DFT results

[GGA-PBE] Au2 Ni3 Pd2 Pt1 (Fmm2): magnetic moment per atom = 0.31 Bohr magnetons per atom
[GGA-PBEsol] Au, (111) surface slab, thickness ≈ 7 Å, Fe substituted for the outermost Au: magnetic moment per atom = 2.02 Bohr magnetons per atom
[GGA-PBE] EuAl4 (I4/mmm): magnetic moment per atom = 1.39 Bohr magnetons per atom [experiment: saturation moment per atom 1.36 μB (tetragonal BaAl4-type, single crystal, in a saturating field, 2 K, magnetisation versus field)]
[PBE+U] spinel CdCr2Se4 (Fd-3m): magnetic moment per atom = 0.86 Bohr magnetons per atom [experiment: saturation moment per atom 0.8571 μB (powder, SQUID magnetometry at low temperature)]
[GGA-PBEsol] FeCo2Pt (Pmmm), (110) surface, 4.2 Å film: magnetic moment per atom = 1.68 Bohr magnetons per atom
[r²SCAN] Co1 Ni3 O6 (R3): magnetic moment per atom = 0.30 Bohr magnetons per atom
[GGA-PBEsol] Co1 Fe2 Ni1(0 0 1) (Cmcm), 4.1 Å thick layer: magnetic moment per atom = 2.05 Bohr magnetons per atom
[GGA-PBEsol] Co1 Cu2 Ni2(1 1 0) (I4/mmm), 5.2 Å thick layer: magnetic moment per atom = 0.59 Bohr magnetons per atom
[GGA-PBEsol] Mn2 P2 Pt1 Ru1 (Pmn2₁): magnetic moment per atom = 1.01 Bohr magnetons per atom
[GGA-PBEsol] Co1 Ni1 Si2(1 1 0) (Pmm2), 8.6 Å thick layer: magnetic moment per atom = 0.00 Bohr magnetons per atom
[GGA-PBE] Co1 Rh1, (001) surface slab, film thickness ca. 8 Å, Miller–Bravais indices {10-11} in the hexagonal parent, Ni substitution at the outermost Co positions: magnetic moment per atom = 0.96 Bohr magnetons per atom
[DFT-LDA] Al1 Mn1 Ni1 Si1(1 1 0) (F4̄3m), 4.0 Å thick layer: magnetic moment per atom = 0.79 Bohr magnetons per atom
[vdW-DF-cx] As2 Co2 Sr1(1 0 1) (I4/mmm), 3.8 Å thick layer: magnetic moment per atom = 0.37 Bohr magnetons per atom
[DFT-LDA] Al1 Cu2 In1 O8 Sn2 (C2/m): magnetic moment per atom = 0.00 Bohr magnetons per atom
[r²SCAN+rVV10] Cl1 Cr1 O1 (Pmmn), two-dimensional (2D) nanosheet, 1L nanosheet: magnetic moment per atom = 1.00 Bohr magnetons per atom
[SCAN] fcc Fe (Fm-3m): magnetic moment per atom = 2.65 Bohr magnetons per atom [experiment: Fe (fcc, Fm-3m): saturation moment per atom 2.5 μB (film, metastable fcc, epitaxial, high-spin, lattice constant 3.65 A)]
[DFT-LDA] Hf1 S3 Se5 V2 Zr1, two-dimensional (2D) nanosheet: magnetic moment per atom = 0.09 Bohr magnetons per atom
[PBE+D3(BJ)] Se2 V1 (P3̄m1): magnetic moment per atom = 0.16 Bohr magnetons per atom
[GGA-PBE] O4 V1 W1(0 1 0) (Cmmm), 6.9 Å thick layer: magnetic moment per atom = 0.37 Bohr magnetons per atom
[r²SCAN] MnP2SnS6, sheet: magnetic moment per atom = 0.50 Bohr magnetons per atom
[GGA-PBEsol] Co2 Ni1 Pd1(112̄0) (R3̄m), 5.1 Å thick layer: magnetic moment per atom = 1.12 Bohr magnetons per atom
[GGA-PBEsol] Ru, (101̄0) surface slab, thickness ≈ 12 Å, Fe substituted for the outermost Ru: magnetic moment per atom = 0.45 Bohr magnetons per atom
[GGA-PBEsol] CoPd (P-6m2), (11-20) surface, 8.0 Å film: magnetic moment per atom = 1.14 Bohr magnetons per atom
[GGA-PBE] β-FeB(0 0 1) (Pnma), 8.0 Å thick layer: magnetic moment per atom = 0.90 Bohr magnetons per atom
[GGA-PBEsol] FeAl, (110) film, about 8 Å thick: magnetic moment per atom = 0.68 Bohr magnetons per atom
[GGA-PBEsol] Cr1 Sb2 Ti1(101̄0) (P3̄m1), 14.0 Å thick layer: magnetic moment per atom = 0.62 Bohr magnetons per atom
[GGA-PBEsol] Sc2 V1 (P6̄m2): magnetic moment per atom = 0.24 Bohr magnetons per atom
[rev-vdW-DF2] 1T-VTe2 (P-3m1): magnetic moment per atom = 0.25 Bohr magnetons per atom
[GGA-PBEsol] K3CoF6 (Fm-3m): magnetic moment per atom = 0.40 Bohr magnetons per atom
[WC] Au1 Co1(1 1 0) (P4/mmm), 9.8 Å thick layer: magnetic moment per atom = 0.92 Bohr magnetons per atom
[RPBE] Be2B, (111) film, about 11 Å thick, with Mn for the outermost Be: magnetic moment per atom = 0.51 Bohr magnetons per atom
[optB88-vdW] C1 N1 Ti2 V2(1 0 0) (C2/m), 6.8 Å thick layer: magnetic moment per atom = 0.14 Bohr magnetons per atom